Formula, Symmetry, Case, observed, Functional, Remark, Result
gallium(III) arsenide, -, "(111) biaxial strain, ε∥ = -4.5%, ε⊥ = 0", "unstrained GaAs (zinc blende, F-43m): hole mass = 0.5 m_e", DFT-PBEsol, -, "hole mass (harmonic mean over directions) 0.122 m_e; energy relative to the unstrained cell 58.95 meV/atom; mean in-plane stress, positive in tension -9.851 GPa"
aluminum nitride, -, (0001)-plane biaxial strain: -1%, "unstrained AlN (wurtzite, P63mc): band gap = 6.2 eV (298 K)", HSE06@PBE, -, theoretical band gap 5.77 eV
B2 ZrRu, -, (001)-plane biaxial strain: +1.5%, -, DFT-r2SCAN, -, lowest optical phonon at the zone centre (negative if imaginary) 177.8 cm⁻¹
BGaP2, R3m, -, -, DFT-r2SCAN, -, formation energy -0.23 eV per atom
NiCuGa, P3m1, -, -, PET-OMat-S (machine-learned potential), -, elastic constant C44 37.00 GPa; Poisson's ratio (Hill average) 0.367; longitudinal speed of sound in a polycrystal 4.614 km/s; transverse speed of sound in a polycrystal 2.115 km/s; elastic Debye temperature 304.5 K
NiI, Fm-3m, -, -, DFT-PBEsol, -, electrons' mean free path at 300 K 5.749 nm
Cu3Rh, #221, -, -, DFT-PBEsol, -, bulk modulus 194 GPa
rock-salt barium selenide, -, (001)-plane biaxial strain: -1%, unstrained BaSe (Fm-3m): band gap = 3.7 eV, HSE06@PBE, -, theoretical band gap 2.67 eV
MgCdTe2, P-4m2, -, -, DFT-PBE, -, volume 35.1 Å³ per atom
HfVMoC2, #160, -, -, DFT-r2SCAN, -, "resistivity times mean free path, ρλ (in the basal plane) 16.66 10⁻¹⁶ Ω m²; resistivity times mean free path, ρλ (along c) 18.24 10⁻¹⁶ Ω m²; Poisson's ratio (Hill average) 0.247; longitudinal speed of sound in a polycrystal 6.652 km/s; transverse speed of sound in a polycrystal 3.854 km/s; elastic Debye temperature 555.6 K"
tantalum monocarbide, #189, -, TaC (Fm-3m): volume = 11.04 Å³/atom (diffraction), MACE-MPA-0 (machine-learned potential), -, volume 12.2 Å³ per atom
RbIn, #227, -, -, DFT-PBEsol, -, volume 33.8 Å³ per atom
chalcopyrite CuGaTe2, I-42d, -, "longitudinal speed of sound = 3.817 km/s, transverse speed of sound = 2.12 km/s (by ultrasonic pulses), Debye temperature = 183 K (chalcopyrite)", PET-OMAD-S (machine-learned potential), -, elastic constant C44 30.81 GPa; highest zone-centre vibration of the computed cell 201.5 cm⁻¹; Poisson's ratio (Hill average) 0.315; longitudinal speed of sound in a polycrystal 3.724 km/s; transverse speed of sound in a polycrystal 1.935 km/s; elastic Debye temperature 215.1 K
Mo2RhPt, #99, in the unit cell of Ru2RhPt, -, DFT-r2SCAN, -, "density of states within about 0.2 eV of the Fermi level 0.540 states/eV per atom; mean Fermi velocity 5.513 10⁵ m/s; Drude plasma energy (mean over directions) 6.220 eV; Drude plasma energy (in the basal plane) 6.897 eV; Drude plasma energy (along c) 4.573 eV; resistivity times mean free path, ρλ (mean over directions) 9.152 10⁻¹⁶ Ω m²"
InAl2As3, I-4m2, -, -, DFT-PBEsol, -, volume 24.5 Å³ per atom
Ga2AlBN4, #111, (001)-plane biaxial strain: +1.5%, -, DFT-PBEsol, -, shear modulus (Hill average) 137.4 GPa; Young's modulus (Hill average) 339.1 GPa; elastic constant C11 354.8 GPa; elastic constant C12 132.8 GPa; elastic constant C13 160.1 GPa
W, Im-3m, -3% biaxial strain in the (001) plane, -, GFN1-xTB (tight binding), -, "energy relative to the unstrained cell 41.70 meV/atom; mean in-plane stress, positive in tension -13.09 GPa"
rock-salt zirconium mononitride, -, (001)-plane biaxial strain: -1%, -, CHGNet 0.3.0 (machine-learned potential), without LO-TO splitting, highest zone-center phonon 277 cm⁻¹
B2 cobalt aluminide, #221, at 9 gigapascals, -, EAM (force field), -, volume 10.4 Å³ per atom
WGe, #187, -, -, DFT-PBEsol, -, volume 15.6 Å³ per atom
zinc-blende ZnS, #216, at 10 gigapascals, ZnS (F-43m) at ambient pressure: volume = 19.78 Å³/atom (diffraction), DFT-PBEsol, -, volume 17.4 Å³ per atom
fluorite-type platinum dialuminide, #225, -, -, PET-OMAD-S (machine-learned potential), -, shear modulus (Hill average) 45.34 GPa; Young's modulus (Hill average) 122.2 GPa; elastic constant C11 181.5 GPa; elastic constant C12 108.9 GPa; elastic constant C44 52.63 GPa; Poisson's ratio (Hill average) 0.347
wulfenite (lead(II) molybdate), -, -, -, DFT (LDA), -, theoretical band gap 2.40 eV
delafossite copper gallium oxide, #166, at 20 gigapascals, "CuGaO2 (Pna21) at ambient pressure: band gap = 1.47 eV (powder, diffuse reflectance absorption edge)", DFT (LDA), -, theoretical smallest direct gap 2.211 eV
Pd2In3, #164, -, "formation enthalpy = -276.2 kJ/mol (powder, 320 K, liquid-tin solution calorimetry)", rev-vdW-DF2, -, formation energy -0.42 eV per atom
alpha-titanium, -, -, -, revPBE, -, density of states within about 0.2 eV of the Fermi level 1.033 states/eV per atom; mean Fermi velocity 2.824 10⁵ m/s
YGaN2, #115, -, -, PET-MAD-S 1.6 (machine-learned potential), without LO-TO splitting, highest zone-center phonon 615 cm⁻¹
TiAlCu2, P4mm, -, -, EAM (force field), -, lowest optical phonon at the zone centre (negative if imaginary) 137.6 cm⁻¹
Ag3Ir, #187, -, -, DFT-PBEsol, -, volume 15.8 Å³ per atom
platinum, -, (001)-plane biaxial strain: -3%, unstrained Pt (Fm-3m): volume = 15.09 Å³/atom (diffraction), SevenNet-l3i5 (machine-learned potential), -, volume 15.5 Å³ per atom
ScAlN2, #115, -, -, DFT-HSE06, -, theoretical band gap 3.41 eV
cubic potassium bismuthide, -, -, "a = 8.805 Å (powder X-ray diffraction); K3Bi (hexagonal, P63/mmc): density = 2.98 g/cm³ (calculated (X-ray) density)", DFT-r2SCAN, -, density 3.406 g/cm³; mean distance to the nearest neighbour 3.724 Å; lattice constant a 8.601 Å; mean distance from the K site to its 8 nearest neighbours 3.724 Å